Simulation summary

- WMo [Cmme], -0.8% biaxial strain in the (001) plane: DFT (PBEsol) lattice parameter a 3.114 angstrom, lattice parameter b 4.410 angstrom, unit-cell edge length c 8.960 angstrom, mass per unit volume 15.10 g/cm3, mean distance to the closest neighbouring atom 2.699 angstrom, distance from tungsten to the closest atom in its first coordination shell 2.699 angstrom
- Sb4As3I3 [C2/m], -1% biaxial strain in the (001) plane: PBE+D3(BJ) lattice parameter a 21.05 angstrom, lattice parameter b 3.982 angstrom, unit-cell edge length c 7.019 angstrom, mass per unit volume 6.170 g/cm3, mean distance to the closest neighbouring atom 2.799 angstrom, distance from antimony to the closest atom in its first coordination shell 2.789 angstrom
- 2H-CuAlO2 [P63/mmc], -1.2% biaxial strain in the (0001) plane: DFT (PBEsol) lattice parameter a 2.816 angstrom, unit-cell edge length c 11.33 angstrom, mass per unit volume 5.229 g/cm3, mean distance to the closest neighbouring atom 1.867 angstrom, distance from copper to the closest atom in its first coordination shell 1.857 angstrom, longest Cu–X distance (X = first-shell neighbor) 1.857 angstrom [experiment: unstrained CuAlO2 (delafossite, 2H, P63/mmc): a = 2.863, c = 11.314 Å; unstrained CuAlO2 (rhombohedral, R-3m): density 5.104 g/cm³ (X-ray)]
- MnFeNi₆ [Cmmm]: DFT (PBEsol) lattice parameter a 6.999 angstrom, lattice parameter b 14.00 angstrom, unit-cell edge length c 3.502 angstrom, mass per unit volume 8.961 g/cm3, mean distance to the closest neighbouring atom 2.458 angstrom, distance from manganese to the closest atom in its first coordination shell 2.469 angstrom
- Cd₄Zn₂S₅Te [P3m1], at 1 GPa: DFT (PBE) lattice parameter a 4.140 angstrom, unit-cell edge length c 20.29 angstrom, mass per unit volume 4.786 g/cm3, mean distance to the closest neighbouring atom 2.473 angstrom, distance from zinc to the closest atom in its first coordination shell 2.327 angstrom, longest Zn–X distance (X = first-shell neighbor) 2.598 angstrom
- hexagonal CdTe, -2% biaxial strain in the (11-20) plane: DFT (PBEsol) lattice parameter a 4.543 angstrom, unit-cell edge length c 7.369 angstrom, mass per unit volume 5.929 g/cm3, mean distance to the closest neighbouring atom 2.788 angstrom, distance from tellurium to the closest atom in its first coordination shell 2.788 angstrom, longest Te–X distance (X = first-shell neighbor) 2.803 angstrom [experiment: unstrained CdTe (wurtzite, P63mc): a = 4.57, c = 7.47 Å (298 K), density 5.9 g/cm³ (300 K)]
- CuAl₇ [C2/m], -3.6% biaxial strain in the (001) plane: r2SCAN meta-GGA lattice parameter a 9.304 angstrom, lattice parameter b 5.386 angstrom, unit-cell edge length c 4.943 angstrom, mass per unit volume 3.574 g/cm3, mean distance to the closest neighbouring atom 2.682 angstrom, distance from aluminum to the closest atom in its first coordination shell 2.676 angstrom
- TiCuSn [P63mc]: DFT (PBEsol) lattice parameter a 4.358 angstrom, unit-cell edge length c 5.970 angstrom, mass per unit volume 7.783 g/cm3, mean distance to the closest neighbouring atom 2.628 angstrom, distance from tin to the closest atom in its first coordination shell 2.527 angstrom, longest Sn–X distance (X = first-shell neighbor) 3.217 angstrom [experiment: a = 4.397, c = 6.017 Å (powder)]
- Sr₂EuCu₈Pb₃ [Pnnm]: PBE+U lattice parameter a 9.833 angstrom, lattice parameter b 13.85 angstrom, unit-cell edge length c 4.394 angstrom
- VMo4Si10 [I4/mmm], +1.6% uniaxial strain along [001]: DFT (PBEsol) lattice parameter a 3.166 angstrom, unit-cell edge length c 39.72 angstrom, mass per unit volume 5.968 g/cm3, mean distance to the closest neighbouring atom 2.581 angstrom, distance from vanadium to the closest atom in its first coordination shell 2.567 angstrom, longest V–X distance (X = first-shell neighbor) 2.603 angstrom
- tetragonal Ru₂Si₃: DFT (PBEsol) lattice parameter a 5.550 angstrom, unit-cell edge length c 8.845 angstrom, mass per unit volume 6.981 g/cm3, mean distance to the closest neighbouring atom 2.320 angstrom [experiment: a = 5.52 Å (tetragonal), density 6.96 g/cm³ (tetragonal, 300 K)]
- InGa2As2Sb [Imm2]: DFT (PBEsol) lattice parameter a 4.190 angstrom, lattice parameter b 12.67 angstrom, unit-cell edge length c 5.951 angstrom, mass per unit volume 5.530 g/cm3, mean distance to the closest neighbouring atom 2.518 angstrom